Q: What does r²SCAN give for DyCuPb (space group F-43m)?
A: The average DOS within approximately ±0.2 eV of the Fermi level is 2.563 states/eV per atom, the mean Fermi velocity ⟨vF⟩ is 0.527 10⁵ m/s, the spin polarisation in the vicinity of the Fermi level is -94.26 % and the maximum site-projected spin moment is 4.698 μB.

Task: estimate the HSE06 result for ScTa2Ga4 (space group I4/mmm) (+1.5% biaxial strain in the (001) plane, other dimensions held).
Answer: average DOS within approximately ±0.2 eV of the Fermi level 0.297 states/eV per atom, strain energy Es 7.727 meV per atom and mean biaxial stress (tension positive) 4.618 GPa

Task: estimate the rev-vdW-DF2 result for monoclinic ordered MgGeSe1.5Te1.5 (space group Cm) (+1% biaxial strain parallel to (001)).
Answer: average DOS within approximately ±0.2 eV of the Fermi level 0.139 states/eV per atom, strain energy Es 0.689 meV per atom and mean biaxial stress (tension positive) 0.429 GPa

Task: estimate the v2-sregTM result for Ni2Ge (space group P63/mmc) (+1.6% uniaxial strain along [11-20]).
Answer: average DOS within approximately ±0.2 eV of the Fermi level 0.608 states/eV per atom

Task: estimate the OFR2 result for monoclinic OsRuRh8 (space group P2/m) (-3% biaxial strain parallel to (100)) (remark: doubtful: the average over energy may be far from the value at the Fermi level itself, and can even change the other way).
Answer: average DOS within approximately ±0.2 eV of the Fermi level 1.115 states/eV per atom

Q: What does HSE06 give for Mg7Ga (space group P-6m2) (on the lattice of Mg7Sn) (remark: doubtful)?
A: The average DOS within approximately ±0.2 eV of the Fermi level is 0.309 states/eV per atom.

Task: estimate the HSE06 result for tetragonal Ta2PtNiCu2Al2 (space group P-4m2).
Answer: average DOS within approximately ±0.2 eV of the Fermi level 0.267 states/eV per atom, Hill shear modulus 57.18 GPa, polycrystalline Young's modulus (Hill) 156.3 GPa, elastic constant C11 283.2 GPa, elastic constant C12 120.6 GPa and elastic constant C13 176.7 GPa

Q: What does r²SCAN give for Zr2NiGeSi (space group C2/m) (+2.4% biaxial strain in the (001) plane)?
A: The average DOS within approximately ±0.2 eV of the Fermi level is 0.489 states/eV per atom, the strain energy Es is 14.47 meV per atom and the mean biaxial stress (tension positive) is 6.039 GPa.

Task: estimate the r2SCAN+SOC result for rhombohedral Y4Zn2Al (space group R-3m) (same cell size and shape as Ca4Zn2Al).
Answer: average DOS within approximately ±0.2 eV of the Fermi level 1.050 states/eV per atom

Q: What does LAK give for AuCu3-type YSn3 (space group Pm-3m) (remark: doubtful)?
A: The average DOS within approximately ±0.2 eV of the Fermi level is 0.471 states/eV per atom and the mean Fermi velocity ⟨vF⟩ is 7.675 10⁵ m/s.

Q: What does PBEsol give for tetragonal MnTiMoCo (space group P4mm)?
A: The average DOS within approximately ±0.2 eV of the Fermi level is 0.735 states/eV per atom, the mean Fermi velocity ⟨vF⟩ is 2.777 10⁵ m/s, the spin polarisation in the vicinity of the Fermi level is 5.39 %, the maximum site-projected spin moment is 1.967 μB, the MCA energy (positive for easy-axis anisotropy) is -0.019 meV per atom and the magnetocrystalline anisotropy energy per unit volume (positive values favor an easy axis) is -0.233 MJ/m³.

Q: What does HSE06 give for hexagonal Sr2CoCuP2 (space group P-6m2)?
A: The average DOS within approximately ±0.2 eV of the Fermi level is 0.553 states/eV per atom.

Q: What does r²SCAN give for orthorhombic Ag5Pd3 (space group Amm2) (same cell size and shape as Ag5Cu3)?
A: The average DOS within approximately ±0.2 eV of the Fermi level is 0.349 states/eV per atom.

Task: estimate the r²SCAN result for tetragonal Cr8Al (space group I4/mmm) (uniaxial strain ε = +1% along [001]).
Answer: average DOS within approximately ±0.2 eV of the Fermi level 0.712 states/eV per atom, strain energy Es 1.601 meV per atom and σ_uniaxial (tensile > 0) 4.219 GPa

Q: What does LDA give for tetragonal oxygen (space group I4/mmm)?
A: The average DOS within approximately ±0.2 eV of the Fermi level is 0.344 states/eV per atom and the mean Fermi velocity ⟨vF⟩ is 6.177 10⁵ m/s.

Q: What does r²SCAN give for tetragonal Co2IrNi3Ga2 (space group P-4m2)?
A: The average DOS within approximately ±0.2 eV of the Fermi level is 0.562 states/eV per atom, the spin polarisation in the vicinity of the Fermi level is -45.87 % and the maximum site-projected spin moment is 1.771 μB.

Task: estimate the r²SCAN result for D03 trimanganese silicide (-0.5% biaxial strain parallel to (001)).
Answer: average DOS within approximately ±0.2 eV of the Fermi level 0.583 states/eV per atom, mean Fermi velocity ⟨vF⟩ 2.545 10⁵ m/s, spin polarisation in the vicinity of the Fermi level 58.95 % and maximum site-projected spin moment 2.842 μB
When unstrained Mn3Si (Fm-3m) is measured, the ordered moment is 0.19 μB (single crystal, for Mn, single-crystal neutron diffraction).

Q: What does LDA give for δ-TaN (space group Fm-3m)?
A: The average DOS within approximately ±0.2 eV of the Fermi level is 0.422 states/eV per atom and the mean Fermi velocity ⟨vF⟩ is 9.546 10⁵ m/s.

Task: estimate the PBEsol result for Ti2ZrC (space group P63/mmc).
Answer: average DOS within approximately ±0.2 eV of the Fermi level 0.692 states/eV per atom

Q: What does vdW-DF-cx give for tetragonal Mn3FeNi2 (space group P4/mmm)?
A: The average DOS within approximately ±0.2 eV of the Fermi level is 0.980 states/eV per atom, the spin polarisation in the vicinity of the Fermi level is 7.64 % and the maximum site-projected spin moment is 3.440 μB.

Task: estimate the WC result for TiNbSb (space group P4/nmm).
Answer: average DOS within approximately ±0.2 eV of the Fermi level 0.617 states/eV per atom

Q: What does PBEsol give for η2-AlCu (space group C2/m) (+0.75% biaxial strain in the (001) plane)?
A: The average DOS within approximately ±0.2 eV of the Fermi level is 0.209 states/eV per atom, the strain energy Es is 0.992 meV per atom and the mean biaxial stress (tension positive) is 1.731 GPa.

Task: estimate the MS0 result for Ta2MnFeIr2Al2 (space group P-4m2).
Answer: average DOS within approximately ±0.2 eV of the Fermi level 0.170 states/eV per atom, spin polarisation in the vicinity of the Fermi level 89.45 % and maximum site-projected spin moment 1.321 μB

Q: What does HSE06 give for L12 VRh3 (+0.8% biaxial strain parallel to (111))?
A: The average DOS within approximately ±0.2 eV of the Fermi level is 0.372 states/eV per atom and the mean Fermi velocity ⟨vF⟩ is 7.291 10⁵ m/s.